Simulation summary

MgAl$_{2}$Te$_{4}$ (space group Aem2); the study of doping limits (r²SCAN+rVV10, against HSE06's band edges); p-type pinning energy relative to the VBM 0.81 eV; n-type dopability limit below the conduction-band minimum (CBM) 0.62 eV; minimum of the electron and hole doping limits 0.62 eV
Ba$_{3}$IrC (space group Pmmm); DFT (r2SCAN) (remark: the magnetic order is undecided); maximum local magnetic moment 0.12 μ_B; spontaneous magnetization 0.06 T; absolute value of the spin polarization at E$_{F}$ 1 %
ZnB12C2 (space group #74); DFT (r2SCAN); bulk modulus 240 GPa
CsHf$_{16}$Si$_{16}$Sb$_{8}$Te$_{8}$ (space group C2/m); r²SCAN+rVV10; cell volume per atom 23.6 Å^3/atom
RbSnGeSiP$_{3}$ (space group C2/m); hybrid DFT (HSE06); calculated minimum direct band gap 1.98 eV
LuScAl2O6 (space group Pmc21); DFT (r2SCAN); elastic shear modulus 128 GPa; Young's modulus of elasticity 323 GPa
Na2O2 (space group P-62m); DFT (r2SCAN); elastic shear modulus 35 GPa; Young's modulus of elasticity 88 GPa
aluminum diboride (space group P6/mmm); DFT-PBEsol; bulk modulus 191 GPa [observed: bulk modulus = 170 GPa]
AgZn$_{2}$AlTe$_{4}$ (space group I-42m); r²SCAN+rVV10; elastic shear modulus 21 GPa; Young's modulus of elasticity 55 GPa
strontium tellurite (space group P2$_{1}$/c); DD-r²SCANH with spin-orbit coupling; calculated E$_{g}$ 6.24 eV
GeMo$_{31}$O$_{47}$N (space group P1); r²SCAN+U; Debye sound velocity 3.33 km/s; maximum speed of sound in any direction 7.35 km/s; minimum sound velocity over all directions 2.28 km/s; longitudinal acoustic impedance of the polycrystalline aggregate 43.0 MRayl; κ$_{min}$ (Cahill, 300 K) 1.12 W/(m K)
CsRh$_{48}$Te$_{8}$ (space group P-42m); r²SCAN+rVV10; density 10.18 g/cm³; signed distance to the hull of all other phases (positive above) 51 meV per atom; E$_{coh}$ 5.36 eV atom⁻¹; N(E$_{F}$) 1.20 per eV per atom
Mg$_{12}$Hf$_{11}$CrB$_{47}$C (space group Cm); DFT (r2SCAN); elastic shear modulus 156 GPa; Young's modulus of elasticity 366 GPa
Zr$_{3}$In (space group Pm-3n); DFT (r2SCAN); cell volume per atom 22.5 Å^3/atom [observed: Zr3In (Pm-3m): volume = 22.18 Å³/atom (diffraction)]
H$_{6}$Si$_{2}$C$_{2}$O$_{3}$ (space group P321); r²SCAN+rVV10; density 1.36 g/cm³; signed distance to the hull of all other phases (positive above) 33 meV per atom; E$_{coh}$ 4.86 eV atom⁻¹
BeSiB$_{2}$N$_{4}$ (space group Pmn2$_{1}$); DFT (r2SCAN) (remark: no self-trapped carrier was found); E$_{ST}$ (hole) 0.00 eV
Mn$_{5}$Fe$_{2}$ (space group C2/m); DFT (r2SCAN); cell volume per atom 13.3 Å^3/atom
PtIn (20-21) surface (space group P6$_{3}$/mmc); DFT (r2SCAN); E$_{vac}$ − E$_{F}$ 4.30 eV
KScZr$_{2}$N$_{4}$ (space group R-3m); DFT-PBEsol; bulk modulus 150 GPa
La$_{3}$Sc$_{5}$O$_{12}$ (space group Ia-3d); hybrid DFT (HSE06); cell volume per atom 14.2 Å^3/atom
La$_{7}$IrO$_{12}$ (space group R-3); hybrid DFT (HSE06); calculated E$_{g}$ 4.18 eV
InAlS$_{3}$ (space group Cc), Be on the Al site; the study of a defect (r²SCAN, along one configuration coordinate); acceptor emission bandwidth at RT 0.41 eV; Huang–Rhys parameter S of the defect center 12.8
TaSe2 (space group P-6m2), (0001) surface; r²SCAN+rVV10; surface energy γ 0.19 J/m²
Zn$_{4}$PSeSCl (space group I-4); hybrid DFT (HSE06); calculated minimum direct band gap 2.67 eV; density 4.14 g/cm³
Al3VO6 (space group Pna21), (001) surface; r²SCAN+U (remark: may be polar); surface energy γ 1.79 J/m²
zirconium silicon sulfide (001) surface (space group P4/nmm); DFT (r2SCAN) (remark: on (001), next to S and Zr); ΔE‡_diss from H$_{2}$(g) (r²SCAN) 1.83 eV; energy of the H$_{2}$ dissociation transition state with the r2SCAN functional 1.83 eV; E$_{ads}$(dissociated H$_{2}$, adjacent fragments, r2SCAN) 1.64 eV
Tm$_{2}$CrO$_{6}$ (space group C2/c); DFT (r2SCAN) (remark: 4f moments left out); magnetization M 0.00 μB per atom
Sr$_{2}$HoOsO$_{6}$ (space group I4/m); DFT (r2SCAN) (remark: 4f moments left out); magnetization M 0.00 μB per atom
Ga$_{4}$Ge$_{3}$O$_{12}$ (space group C2/m); hybrid DFT (HSE06); formation energy per atom -1.82 eV atom⁻¹
NaCuAl2Si (space group P4/nmm); DFT (r2SCAN); cell volume per atom 17.4 Å^3/atom
Ca$_{5}$Pb$_{6}$Bi$_{4}$Te$_{18}$ (001) surface (space group C2/m); r²SCAN+rVV10; surface energy γ 0.16 J/m²
Sm3InS6 (space group Pnnm); DFT (r2SCAN); cell volume per atom 22.5 Å^3/atom [observed: volume = 21.95 Å³/atom (diffraction)]